{"compound": "RbCuZrSe3", "space_group": "Cmcm", "system": "on the r2SCAN+rVV10 structure", "method": "an optimally tuned hybrid with spin-orbit coupling", "calculated band gap [eV]": 1.24, "lab value": "band gap 0.95 eV (diffuse reflectance)"}
{"compound": "BaFeF₄", "space_group": "Cmc2₁", "system": "on the r2SCAN+U structure", "method": "DFT-HSE06", "remark": "on the structure from r²SCAN+U", "electronic permittivity": 2.36}
{"compound": "Li₂In₂SiS₆", "space_group": "Cc", "method": "LAK", "calculated band gap [eV]": 2.85, "lab value": "band gap 3.61 eV (powder)"}
{"compound": "Ti₃SiC₂ MAX phase", "method": "DFT-PBEsol", "longitudinal speed of sound [km/s]": 9.27, "transverse speed of sound [km/s]": 5.69, "Debye temperature [K]": 822, "lab value": "longitudinal speed of sound 9.1 km/s (312 MAX phase), transverse speed of sound 5.67 km/s (polycrystal, resonant ultrasound spectroscopy), Debye temperature 620 K (calorimetric, T^3 term of the heat capacity)"}
{"compound": "L12 NbRh₃", "method": "DFT-HSE06", "energy of formation [eV/atom]": -0.68}
{"compound": "Na₂CdSnS₄", "space_group": "C2", "system": "on the r2SCAN+rVV10 structure", "method": "HISS", "calculated least direct gap [eV]": 3.46}
{"compound": "RbCaF3", "space_group": "Pm-3m", "method": "vdW-DF2", "volume [Å³/atom]": 18.5, "lab value": "volume 17.56 Å³/atom (diffraction)"}
{"compound": "B3 BeTe", "method": "PBE+D3", "volume [Å³/atom]": 21.8}
{"compound": "FeB-type TiSi", "space_group": "Pnma", "method": "vdW-DF3-opt2", "volume [Å³/atom]": 14.7}
{"compound": "MnGa₄", "space_group": "Im-3m", "method": "r²SCAN+D3", "lattice constant a [Å]": 5.540, "lab value": "a = 5.596 Å (cubic PtHg4 type, 300 K, powder X-ray diffraction)"}
{"compound": "Ta", "space_group": "Im-3m", "method": "revPBE+D3", "lattice constant a [Å]": 3.274, "lab value": "a = 3.306 Å (cubic, powder)"}
{"compound": "double perovskite Sr₂AlNbO₆", "method": "r²SCAN0", "energy of formation [eV/atom]": -3.33}
{"compound": "claudetite (As₂O₃)", "method": "MS2", "calculated least direct gap [eV]": 4.53, "lab value": "band gap 4.0 eV (monoclinic)"}
{"compound": "Cs₂HgSn₃S₈", "space_group": "P2₁2₁2₁", "system": "on the r2SCAN+rVV10 structure", "method": "B3LYP", "remark": "it relaxed far from the starting structure", "calculated least direct gap [eV]": 2.88, "lab value": "band gap 2.72 eV (orthorhombic)"}
{"compound": "D03 Fe₃Ga", "method": "revPBE+D3", "lattice constant a [Å]": 5.687, "lab value": "a = 5.812 Å"}
{"compound": "beta-LiGaO₂", "method": "r²SCAN0", "calculated least direct gap [eV]": 6.32, "lab value": "band gap 5.6 eV (powder, optical band gap)"}